First-principles data

Within r²SCAN, a neutral Sn vacancy in AgInSn [P2/m] (24-atom cell) is found to have a mean radial shift ⟨Δr⟩ of the defect's first neighbours (negative if inward) of -0.056 Å and a maximum change in position of a host atom of 0.147 Å.
A (010) film of TiW2NbO8 (about 10 Å thick (on the ordered crystal's own axes)) was studied in r²SCAN, where its N(E) within ~0.2 eV of E$_F$ equals 0.495 states/eV per atom.
The (100) face of Fe$_7$Si [I4/mmm, no. 139] (thickness t = 7.9 Å) was studied in HISS, where its calculated energy band gap equals 0.0 eV.
Within HSE06, the (010) surface of Y2ScAlO6 [P21/c] (11.1 Å film) is found to have a calculated lowest direct bandgap of 4.981 eV.
Within HSE06, the (010) face of HfTa$_2$C$_2$ [Immm, no. 71] (thickness t = 4.3 Å) is found to have an electron work function of 3.7 eV.
The (001) surface of Ta5Nb6Pd [Immm] (6.9 Å film) was studied in r²SCAN, where its calculated energy band gap equals 0.0 eV.
Experimentally, SnO2 (Pbcn) has a band gap of 3.74 eV (film, optical transmission). The Mo$_{Sn}$ defect in α-PbO2-type SnO$_2$ (1 out of 8) was studied in GGA-PBEsol, where its calculated largest energy gap near the Fermi level equals 1.689 eV and its calculated energy gap between occupied and unoccupied states equals 0.000 eV.
Within GGA-PBEsol, the (010) face of ordered Ga$_{0.5}$Al$_{0.5}$N [Cm, no. 8] (thickness t = 4.7 Å) is found to have an ionization potential of 5.5 eV.
SrAuAs [P$\bar{6}$m2, no. 187] was studied in GGA-PBEsol, where its mean atomic volume equals 24 Å³ per atom.
Within PET-OMAD-S (machine-learned potential), the (11$\bar{2}$0) face of Mg$_2$Cd$_3$S$_4$Se [R3m, no. 160] (thickness t = 6.2 Å) is found to have an E$_{surf}$ of 0.5 J m-2.
Within SevenNet-0 (machine-learned potential), the Co$_{Pt}$ defect in Ti$_3$Pt [Pm$\bar{3}$n, no. 223] (1 out of 8) is found to have a substitution energy of 2.0 eV.
Within GGA-PBEsol, the Pb$_{Al}$ defect (3-fold site) in NiAl$_3$ [Pnma, no. 62] (1 out of 24) is found to have a N(E) within ~0.4 eV of E$_F$ of 0.295 states/eV per atom.
Pt$_2$SSe$_2$Te [Cm, no. 8] was studied in HSE06+D3(BJ), where its N(E) within ~0.4 eV of E$_F$ equals 0.174 states/eV per atom.
The Ga$_{Al}$ defect (site 2 of 3) in CoAl$_5$ [P$\bar{3}$m1, no. 164] (1 out of 20) was studied in SevenNet-0 (machine-learned potential), where its substitution energy equals 0.3 eV.
The Hf$_{U}$ defect (18-fold site) in U$_2$Ni$_{12}$P$_7$ [P$\bar{6}$, no. 174] (1 out of 4) was studied in GGA-PBEsol (remark: doubtful), where its substitution energy equals -0.8 eV.
The neutral V$_{H}$ defect in NaLiSiH$_6$ [P312, no. 149] (72-atom host supercell) was studied in evGW@r²SCAN, where its calculated energy gap between occupied and unoccupied states equals 2.741 eV.
Within BEEF-vdW, the neutral Ru$_{Ca}$ defect in Ca$_6$RuO$_8$ [I4/mmm, no. 139] (30-atom host supercell) (remark: doubtful: the average over energy may be far from the value at the Fermi level itself, and can even change the other way) is found to have a N(E) within ~0.4 eV of E$_F$ of 0.341 states/eV per atom and a spin polarisation in the vicinity of the Fermi level of -63.23 %.
Within r²SCAN-L, WSi$_5$C$_5$N [P1, no. 1] (pair in the close arrangement) (remark: doubtful: it includes the strain energy of another functional's geometry) is found to have a pair interaction energy E$_{int}$ (negative values indicate attraction) of 0.004 eV.
Within vdW-DF-cx, Cu-site Ni in stannite Cu2ZnGeS4 [#121] (1 out of 10) is found to have a total spin magnetic moment of the cell of 1 Bohr magnetons and a highest spin moment of any atom of 0.644 Bohr magnetons.
Within r²SCAN, a neutral Se vacancy (next to 1 Cd and 3 Zn) in CdZn3S2Se2 [R3m] (32-atom cell) is found to have a calculated largest energy gap near the Fermi level of 1.444 eV and a calculated energy gap between occupied and unoccupied states of 1.444 eV.
Within BLYP, the (100) surface of Sc2In2GaN5 [C2/m] (9.2 Å film) (remark: doubtful: it includes the strain energy of another functional's geometry) is found to have an E$_{surf}$ of 1.9 J m-2.
The (110) face of ordered Hf$_{0.2}$Ti$_{0.8}$C [I4/mmm, no. 139] (thickness t = 8.7 Å) was studied in r²SCAN, where its mean nearest-neighbor separation equals 2.129 Å, its film thickness t from the outermost nuclear positions equals 6.824 Å and its minimum nearest-neighbour distance equals 2.077 Å.
When Cu3Nb2O8 (P-1) is measured, the band gap is 2.5 eV (film, 145 nm, 295 K, UV-vis absorption edge). Within PBEsol+DMFT, Cu3Nb2O8 [P-1] (remark: not the ground state) is found to have a calculated energy band gap of 2.7 eV.
Within HSE06, the Cd$_{In}$ defect (site 2 of 4) in Ni$_6$CuIn$_5$ [P$\bar{6}$m2, no. 187] (1 out of 15) is found to have a N(E) within ~0.4 eV of E$_F$ of 0.322 states/eV per atom.